Calculated properties

Compound & Symmetry & Functional & Remark & Formation energy per atom [eV per atom] & experimental value \\
\hline
ordered Na2Al0.5In0.5I3 & #12 & LDA & - & -1.20 & - \\
LaPdCuZn & #160 & LDA & - & -0.45 & - \\
Fe3PbSi2 & #187 & HSE & - & 0.19 & - \\
LaMgPtGe2 & #119 & optB88-vdW & - & -0.84 & - \\
ordered W0.75Mo0.25N & #156 & GGA-PBEsol & - & -0.23 & - \\
Sn3PtS7Te & #160 & r²SCAN & - & -0.44 & - \\
NaRbBi2O4 & C2 & r²SCAN+D3(BJ)-ATM & doubtful: it includes the strain energy of another functional's geometry & -1.46 & - \\
ordered Zr0.25Ti0.75S1.75Se0.25 & #156 & vdW-DF3-opt1 & - & -1.50 & - \\
Zn3STe2 & P63mc & r²SCAN & - & -0.63 & - \\
ordered Mg0.5Hg0.5S & #115 & GGA-PBEsol & - & -0.79 & - \\
YSc3Al4Si4 & #8 & r²SCAN+rVV10 & doubtful: it includes the strain energy of another functional's geometry & -0.64 & - \\
V6RhNi & #200 & LDA & - & -0.25 & - \\
Cs3RbN6Cl2 & P4 & LDA & - & -1.01 & - \\
GdRhH6 & #166 & SevenNet-0 (machine-learned potential) & - & -0.43 & - \\
Y2RhAgAl4 & #38 & AM05 & - & -0.61 & - \\
Pt2Si & #129 & GGA-PBEsol & - & -0.60 & Pt2Si (I4/mmm): formation enthalpy -213 kJ/mol, or -0.737 eV/atom (298 K) \\
V6AlGe & #38 & LDA & - & -0.23 & - \\
W6B3C & Amm2 & r²SCAN & - & -0.05 & - \\
Ca4H3F5 & P-43m & GGA-PBEsol & - & -2.69 & - \\
Ta3Mn & P4/mmm & HSE & - & 0.22 & - \\
CsPtH2 & #63 & r²SCAN+D3(BJ) & - & -0.35 & - \\
ordered Cd0.75Hg0.25S0.75Te0.25 & #156 & LDA & doubtful: it includes the strain energy of another functional's geometry & -0.43 & - \\
CuInS2 & Pmn21 & HSE & doubtful: it includes the strain energy of another functional's geometry & -0.56 & CuInS2 (I-42d): formation enthalpy -222 kJ/mol (give or take 0.034, from 902 to 1,110 K, by Knudsen-cell mass spectrometry) \\
PtAg2Cu3 & #187 & AM05 & doubtful: it includes the strain energy of another functional's geometry & 0.05 & - \\
K2SrI4 & #12 & MS1 & - & -1.76 & - \\
IrPtAg2Cu6 & #6 & GGA-PBEsol & - & 0.06 & - \\
Ca3SeC3 & #187 & LDA & - & -0.62 & - \\
Na2RhO2F & P-3m1 & HSE & - & -1.80 & - \\
BaSrZn2O4 & Pmn21 & SevenNet-0+D3(BJ) (machine-learned potential) & - & -2.15 & - \\
HfTiZn4Al2 & P-6m2 & BEEF-vdW & - & -0.03 & - \\
CaNiSi2 & #166 & optB86b-vdW & - & -0.59 & - \\
MgAg2SiTe4 & #82 & r²SCAN & - & -0.34 & - \\